Computed values

PW91 predicts that rhombohedral barium titanate (-4.5% strain along [0001], no Poisson relaxation) has a strain energy per atom of 21.07 meV per atom and a longitudinal stress in uniaxial tension (+) or compression (−) of -11.69 GPa. DFT-PBE predicts that TaWMo2P4 (Cm) (+1% biaxial strain in the (100) plane) has a distance from Mo to its farthest first-shell neighbor of 2.541 Å and a perpendicular strain ε⊥ along the (100) normal of -0.527 %. DFT-PBEsol gives FePt6Si (P4/mmm, No. 123) a cell parameter a of 3.860 Å, a unit cell dimension c of 7.703 Å, a calculated density of 18.15 g/cm^3 and a nearest-neighbor distance averaged over all atoms of 2.725 Å. DFT-PBE predicts that hexagonal close-packed titanium (uniaxial strain ∥ [1-100]: +1%) has an atomic volume of 17.4 A^3/atom. Experiment gives unstrained Ti (P63/mmc) a volume of 17.66 Å³/atom (diffraction). DFT-PBE gives a 2D sheet of InGe2SbS5 (strained +2.4% along both in-plane axes) a strain energy per atom of 9.107 meV per atom and an average in-plane stress σ2D (+ tensile, − compressive) of 4.019 N/m. AM05 predicts that Pb2HfTiO6 (P4mm, No. 99) (+1.5% (100) biaxial strain) has a calculated smallest valence-to-conduction band gap at the same k-point of 2.719 eV. DFT-PBEsol predicts that Li6CSe (P-6m2, No. 187) (remark: doubtful) has an atomic volume of 13.0 A^3/atom. MACE-MPA-0 (machine-learned potential) gives GaY2N3 (P3m1, No. 156) a K0 of 105 GPa. DFT-PBE gives ordered PbS0.5Se0.5 (R-3m, No. 166) (-1.5% (0001) biaxial strain) a calculated smallest valence-to-conduction band gap at the same k-point of 0.400 eV. Experiment gives unstrained PbS0.5Se0.5 (alloy, Fm-3m) a band gap of 0.33 eV (300 K). DFT-PBEsol predicts that TiMoN2 (P6_3/mmc, No. 194) (at a pressure of 4 GPa) has a frequency of the lowest Γ-point optical mode (negative values denote imaginary frequencies) of 136.0 cm-1. GLLB-SC gives Cd2ZnS2Se (P3m1, No. 156) (+2.25% (0001) biaxial strain, out-of-plane dimension fixed) a reciprocal of the direction-averaged inverse hole effective mass of 0.429 m_0. DFT (LDA) gives TaVO4 (Cmmm, No. 65) an atomic volume of 10.5 A^3/atom. DFT-r2SCAN gives a sheet of Sb2SeTe2 (+2.4% biaxial strain in its plane) an average electron effective mass of 0.11 m_0. revPBE gives Co3PtSiGe (Pm, No. 6) (remark: doubtful: it includes the strain energy of another functional's geometry) a ΔEf of -0.23 eV/atom. DFT-r2SCAN gives CaBaZr2O6 (P4/mmm, No. 123) a calculated VBM–CBM gap of 3.73 eV. SCAN gives InCuO (P4222) a DOS near EF (about ±0.4 eV) of 0.283 states/eV per atom.